Simulation summary

Crystal & Space group & System & experimental value & Functional & Remark & Result \\
\hline
GaGdO$_{3}$ & R3c, rhombohedral & - & - & PBEsol & - & volume per atom 11 Å³/atom \\
SnSSe & P3m1, trigonal & -0.8% biaxial strain in the (0001) plane & - & PBE+D3(BJ) & - & volume per atom 24 Å³/atom \\
TiHfN$_{2}$F$_{2}$ & P-4m2, tetragonal & - & - & PBE & doubtful & effective mass of electrons 2.93 m_0 \\
CuCo$_{2}$Ti & P3m1, trigonal & - & - & PBE & doubtful: it includes the strain energy of another functional's geometry & formation energy per atom 0.1 eV per atom \\
ordered In$_{0.25}$Ga$_{0.75}$As & Amm2, orthorhombic & - & - & PBE & - & min. optical phonon freq. at Γ (imag. as negative) 46.12 cm⁻¹ \\
Mo2SSe3 & Imm2 & +2% biaxial strain in the (010) plane & - & r2SCAN+D3(BJ) & - & longest S–neighbour distance in the first coordination sphere 2.433 Å \\
Hf4C3N & Pm-3m & - & - & PBEsol & - & density 13.19 g/cm³; avg. NN distance r$_{NN}$ 2.291 Å; unit-cell parameter a 4.582 Å; average Hf-site bond length (6 nearest neighbors) 2.291 Å \\
ZrWTe$_{4}$ & - & sheet & - & PET-MAD-S 1.6 (machine-learned potential) & - & formation energy per atom -0.5 eV per atom \\
TaHf$_{2}$S$_{5}$Se & Cm, monoclinic & +1.5% biaxial strain in the (001) plane & - & PBE+D3(BJ) & - & density of states within about 0.2 eV of the Fermi energy 0.305 states/eV per atom; E(ε) − E(0) 2.860 meV per atom; avg. in-plane stress (+ = tension) 1.477 GPa \\
Bi$_{3}$Ba$_{4}$ & I-43d, cubic & +1.5% biaxial strain in the (111) plane & unstrained Bi3Ba4 (I-43d): volume 41.94 Å³/atom (diffraction) & CHGNet 0.3.0 (machine-learned potential) & - & volume per atom 46 Å³/atom \\
TiZrBa$_{2}$O$_{6}$ & Fm-3m, cubic & - & - & PBE & - & ΔE (vs. P4/mmm phase) -10.65 meV per atom \\
Mo$_{3}$TaSe$_{8}$ & Imm2, orthorhombic & -1% biaxial strain in the (010) plane & - & PBE+D3(BJ) & doubtful & density of states within about 0.4 eV of the Fermi energy 0.281 states/eV per atom \\